Simulation summary

Q: What does GGA-PBE give for the GeSi3(100) surface in #10 (d_slab = 19.2 Å, hydrogen termination)?
A: The IP is 4.62 eV.

Q: What does SevenNet-l3i5 (machine-learned potential) give for Sc3AlGa4O12 in #146?
A: The V/N is 10.6 Å³ per atom.

Q: What does GGA-PBE give for a neutral titanium vacancy in a sheet of titanium diselenide (supercell size: 36 atoms, chemical potential limit: Ti-rich) (remark: doubtful)?
A: The E_form is 5.77 eV.

Q: What does DFT-LDA give for the (10-11) surface of AuCu4 in R-3m (6.9 Å film)?
A: The average nearest-neighbor distance is 2.442 Å, the slab thickness d between the centres of the outermost atoms is 5.713 Å and the smallest interatomic separation is 2.398 Å.

Task: estimate the PBE+D3 result for Na6AsPS8 in #81.
Answer: V/N 21.5 Å³ per atom

Q: What does GGA-PBE give for Cd3ZnSe2Te2 in #8?
A: The speed of sound (shear waves, polycrystal) is 1.700 km s⁻¹ and the θ_D from elastic constants is 180.5 K.

Q: What does GGA-PBE give for the WMo(010) surface in #74 (slab thickness = 4.4 Å) (remark: doubtful)?
A: The density of states within about 0.2 eV of the Fermi energy is 0.977 states/eV per atom.

Q: What does PBE+D3(BJ) give for CdSn3O4 in #38?
A: The density of states within about 0.2 eV of the Fermi energy is 0.057 states/eV per atom.

Q: What does RPBE give for the AuAgAl(11-20) surface in #160 (slab thickness = 7.4 Å)?
A: The work function φ is 4.30 eV.

Task: estimate the GGA-PBEsol result for a neutral single vacancy (site 1 of 2) in 4H-silver (supercell of 36 atoms) (remark: doubtful).
Answer: density of states within about 0.4 eV of the Fermi energy 0.291 states/eV per atom

Task: estimate the MACE-MPA-0 (machine-learned potential) result for the Ga2AlN3(010) surface in #44 (slab thickness = 9.5 Å).
Answer: γ_surf 1.59 J m-2

Q: What does GGA-PBE give for the (100) surface of Ag2Tl2AsCl in Pmn21 (9.2 Å film)?
A: The average nearest-neighbor distance is 2.681 Å, the slab thickness d between the centres of the outermost atoms is 7.935 Å and the smallest interatomic separation is 2.438 Å.

Task: estimate the GGA-PBEsol result for calcium diazenide in #139.
Answer: formation enthalpy -0.62 eV/atom

Task: estimate the GGA-PBEsol result for SrMgHf2O6 in I-42m.
Answer: mass per unit volume 7.498 g/cm^3, average nearest-neighbor distance 2.131 Å, a 5.548 Å, c lattice constant 8.128 Å, mean separation ⟨d⟩ between strontium and its 8 closest neighbors 2.723 Å and mean separation ⟨d⟩ between magnesium and its 8 closest neighbors 2.498 Å

Task: estimate the HSE result for Sb substituting for S in a sheet of HfS2 (12.5% Sb) (remark: doubtful).
Answer: work function φ 5.47 eV

Task: estimate the PET-OMAD-S (machine-learned potential) result for Ga2Al2Sb3As in #42.
Answer: V/N 27.2 Å³ per atom

Q: What does PBE+D3(BJ) give for a sheet of NbMoS4 in C2/m (1 layer)?
A: The work function φ is 6.02 eV.

Task: estimate the GGA-PBE result for a neutral N interstitial in RuO2 in Pa-3 (24-atom cell, O-rich) (remark: doubtful: it includes the strain energy of another functional's geometry).
Answer: E_form 5.72 eV

Task: estimate the LDA (VWN) result for a sheet of SiTe2 in P-3m1 (2 layers).
Answer: density of states within about 0.2 eV of the Fermi energy 0.485 states/eV per atom

Task: estimate the PBE+D3(BJ) result for a neutral tungsten vacancy (next to 3 S and 3 Se) in W2S3Se in #164 (36-atom cell, μ_i = μ_i(pure element)).
Answer: E_form 5.28 eV

Task: estimate the GGA-PBEsol result for AlGaN2 in #123.
Answer: mean clamped-ion dielectric constant 6.498 and directionally averaged long-wavelength refractive index 2.549
In the lab, Al0.5Ga0.5N (alloy, P63mc) shows an electronic permittivity of 4.4 (film, in the basal plane, infrared ellipsometry).

Task: estimate the DFT-LDA result for a neutral tungsten vacancy in WMoS2Se2 in #187 (supercell of 24 atoms).
Answer: largest on-site spin moment 0.000 μ_B

Task: estimate the MACE-MPA-0 (machine-learned potential) result for a 2D form of PdTa2S3Se3.
Answer: formation enthalpy -0.79 eV/atom

Q: What does r²SCAN give for the HfTaNbC3(010) surface in #44 (slab thickness = 4.5 Å)?
A: The average nearest-neighbor distance is 2.164 Å, the slab thickness d between the centres of the outermost atoms is 2.314 Å and the smallest interatomic separation is 2.103 Å.